{"formula": "NiCoFe", "sg": "#44", "case": "(010) surface plane, t_film = 8.8 Å", "xc": "PBEsol", "average nearest-neighbour interatomic distance [Å]": 2.431, "slab thickness between the outermost nuclei [Å]": 6.993, "minimum interatomic distance [Å]": 2.416}
{"formula": "GeSi11", "sg": "#8", "case": "neutral Si_i, 36-atom cell, Si-rich growth conditions", "xc": "PBEsol", "remark": "doubtful", "formation energy E_f [eV]": 2.77}
{"formula": "TiHfO4", "sg": "#12", "case": "Zr_Hf, sublattice concentration 1/6", "xc": "PET-OMAD-S+D3(BJ) (machine-learned potential)", "substitutional energy [eV]": 0.37}
{"formula": "GaB2N3", "sg": "Imm2", "case": "(100) surface, 8.2 Å film", "xc": "HSE06@PBE", "electron affinity [eV]": 3.24}
{"formula": "gamma-GaSe", "xc": "PBE+D3(BJ)", "lattice parameter along the a axis [Å]": 3.773, "lattice constant c [Å]": 23.76, "theoretical density [g/cm3]": 5.056, "average nearest-neighbour interatomic distance [Å]": 2.460, "average spacing between neighboring layers [Å]": 7.920, "observed": "a = 3.755, c = 23.92 Å (3-layer polytype); GaSe (hexagonal, layered): density 5.03 g/cm³"}
{"formula": "Al5Cu3Ni2", "sg": "#123", "case": "(110) surface plane, t_film = 4.2 Å", "xc": "PBE", "electron work function [eV]": 4.65}
{"formula": "Sn4Te3S", "sg": "#221", "xc": "LDA (VWN)", "remark": "doubtful: it includes the strain energy of another functional's geometry", "mixing energy relative to SnTe and SnS in the Fm-3m structure [meV atom⁻¹]": 60.78}
{"formula": "CdZnSeTe", "sg": "P3m1", "xc": "HSE06@PBE", "calculated energy band gap [eV]": 1.38}